Calculated properties

At the r²SCAN+rVV10 level, SnZnTe2 in P3m1 (remark: without LO-TO splitting) shows a maximum zone-center phonon frequency (no LO-TO splitting) of 212 cm^-1. According to GGA-PBEsol, Rb2Ag2SeTe in No. 187 (remark: without LO-TO splitting) has a maximum zone-center phonon frequency (no LO-TO splitting) of 165 cm^-1. According to HSE, CdY2Ag in No. 123 (+1.2% biaxial strain in the (001) plane) (remark: without LO-TO splitting) has a maximum zone-center phonon frequency (no LO-TO splitting) of 148 cm^-1. At the HSE level, InGeTe2 in No. 166 (+3% biaxial strain in the (0001) plane, other dimensions held) (remark: without LO-TO splitting) shows a maximum zone-center phonon frequency (no LO-TO splitting) of 137 cm^-1. According to GGA-PBEsol, Y6Co4NiPd in No. 139 (remark: without LO-TO splitting) has a maximum zone-center phonon frequency (no LO-TO splitting) of 201 cm^-1. According to MACE-MPA-0 (machine-learned potential), PbSnSSe in No. 10 (-0.8% biaxial strain in the (010) plane) (remark: without LO-TO splitting) has a maximum zone-center phonon frequency (no LO-TO splitting) of 197 cm^-1. According to GGA-PBEsol, Fe3Ir4Ga in No. 123 (remark: without LO-TO splitting) has a maximum zone-center phonon frequency (no LO-TO splitting) of 267 cm^-1. At the r²SCAN level, BaCaNi in P21/m (remark: without LO-TO splitting) shows a maximum zone-center phonon frequency (no LO-TO splitting) of 178 cm^-1. At the GGA-PBEsol level, PbSn4Te5 in No. 166 (remark: without LO-TO splitting) shows a maximum zone-center phonon frequency (no LO-TO splitting) of 135 cm^-1. At the GGA-PBEsol level, InAl2GaAsBi3 in No. 6 (remark: without LO-TO splitting) shows a maximum zone-center phonon frequency (no LO-TO splitting) of 303 cm^-1. At the r²SCAN+rVV10 level, NbWSe4 in Cm (remark: without LO-TO splitting) shows a maximum zone-center phonon frequency (no LO-TO splitting) of 298 cm^-1. At the r²SCAN level, Ca2MgTe3 in No. 164 (remark: without LO-TO splitting) shows a maximum zone-center phonon frequency (no LO-TO splitting) of 245 cm^-1. According to Hartree-Fock+SOC, CdHgZn2S4 in No. 111 (+5.4% shear strain between [110] and [001]) (remark: without LO-TO splitting) has a maximum zone-center phonon frequency (no LO-TO splitting) of 313 cm^-1. According to HISS, CaCuSb in No. 194 (on the lattice of CaCuAs) (remark: without LO-TO splitting) has a maximum zone-center phonon frequency (no LO-TO splitting) of 282 cm^-1. According to HSE, Ag2InGaF6 in No. 12 (remark: without LO-TO splitting) has a maximum zone-center phonon frequency (no LO-TO splitting) of 526 cm^-1. According to DFT-LDA, half-Heusler TiNiSi (remark: without LO-TO splitting) has a maximum zone-center phonon frequency (no LO-TO splitting) of 352 cm^-1. At the GGA-PBEsol level, CdAl4P4Te in R3m (-1% uniaxial strain along [11-20]) (remark: without LO-TO splitting) shows a maximum zone-center phonon frequency (no LO-TO splitting) of 443 cm^-1. At the GGA-PBEsol level, MgRuIrGe in No. 216 (remark: without LO-TO splitting) shows a maximum zone-center phonon frequency (no LO-TO splitting) of 351 cm^-1. According to GGA-PBEsol, velikite (Cu2HgSnS4) (-1.6% uniaxial strain along [100]) (remark: without LO-TO splitting) has a maximum zone-center phonon frequency (no LO-TO splitting) of 338 cm^-1. Experiment gives CoSi (P213) a highest zone-centre phonon of 420 cm⁻¹ (single crystal, infrared reflectivity). At the DFT-LDA level, CsCl-type CoSi (remark: without LO-TO splitting) shows a maximum zone-center phonon frequency (no LO-TO splitting) of 286 cm^-1. According to GGA-PBEsol, RbKBr2F2 in No. 63 (remark: without LO-TO splitting) has a maximum zone-center phonon frequency (no LO-TO splitting) of 302 cm^-1. According to GGA-PBEsol, TiVGe in No. 139 (+0.5% uniaxial strain along [100]) (remark: without LO-TO splitting) has a maximum zone-center phonon frequency (no LO-TO splitting) of 327 cm^-1. According to GGA-PBEsol, YPdCu4 in No. 160 (on the lattice of YPdAu4) (remark: without LO-TO splitting) has a maximum zone-center phonon frequency (no LO-TO splitting) of 180 cm^-1. At the GGA-PBEsol level, Ca2LaTaO6 in No. 148 (-0.8% biaxial strain in the (0001) plane) (remark: without LO-TO splitting) shows a maximum zone-center phonon frequency (no LO-TO splitting) of 761 cm^-1.